First-principles data

Calculations on Ta_Re in double perovskite Ca3ReO6 (1 in 4) with PBEsol yield a DOS within ~0.4 eV of E_F of 0.370 states/eV per atom, a spin polarization P close to the Fermi level of 34.98 %, a M_tot per cell of 1.911 μ_B and a largest local magnetic moment (spin contribution) of 0.321 μ_B.
With PBEsol, we obtain for ordered W0.6Mo0.4Ge0.4Si1.6 (C2/m) a formation energy per atom of -0.41 eV per atom.
Calculations on Co substituting for Mg in post-perovskite MgGeO3 (Cmcm) (1 in 6) with r2SCAN+rVV10 yield a calculated largest E_g near the Fermi energy of 1.833 eV and a calculated energy gap between occupied and unoccupied states of 1.833 eV. Experimentally, undoped MgGeO3 (Pbca) has an optical gap of 5.68 eV (polycrystal, 295 K, diffuse reflectance).
With PBEsol, we obtain for an ordered GeS0.4Se0.4Te0.2(11-20) slab (R3m) (3.9 Å film) an EA of 3.97 eV.
With r2SCAN, we obtain for a ZrNbCAs(11-20) slab (P-3m1) (8.4 Å film) a specific surface energy of 2.26 J/m^2.
With r2SCAN, we obtain for a sheet of TiTe2 (R-3m) (2 layers) a DOS within ~0.2 eV of E_F of 0.406 states/eV per atom.
With r2SCAN, we obtain for Sc2NbZn (P4/mmm) a DOS within ~0.4 eV of E_F of 0.835 states/eV per atom.
With r2SCAN, we obtain for a neutral Al-on-V antisite in V2Al3 (C2/m) (30-atom cell) a DOS within ~0.4 eV of E_F of 0.440 states/eV per atom.
With OFR2, we obtain for Sb_Co in FeSi-type cobalt monosilicide (12.5% Sb) a calculated energy gap between occupied and unoccupied states of 0.000 eV.
With PET-OMAD-S (machine-learned potential), we obtain for the (11-20) surface of CsPbTlCl6 (P312) (10.8 Å film) a specific surface energy of 0.10 J/m^2.
With HISS, we obtain for V_La⁰ (15-fold site) in La3GaO (C2/m) (30-atom cell) a DOS within ~0.4 eV of E_F of 0.647 states/eV per atom.
With HSE06, we obtain for a BaCa2Mg(110) slab (P4/mmm) (8.3 Å film) a calculated bandgap energy of 0.00 eV.
Calculations on ordered TiW0.5Mo0.5Te4 (P-6m2) with OFR2 yield a DOS within ~0.4 eV of E_F of 0.355 states/eV per atom.
With EV93, we obtain for a La2Cu2Ga(100) slab (Immm) (4.3 Å film) a calculated bandgap energy of 0.00 eV.
With M08-HX, we obtain for Ac2FeN3 (Immm) a calculated largest E_g near the Fermi energy of 3.070 eV, a calculated energy gap between occupied and unoccupied states of 3.070 eV and a largest local magnetic moment (spin contribution) of 3.189 μ_B.
With LDA, we obtain for a film with its surfaces parallel to the (101) planes of Sc2Sb (about 7 Å thick, with Lu for the outermost Sc) a DOS within ~0.2 eV of E_F of 1.681 states/eV per atom.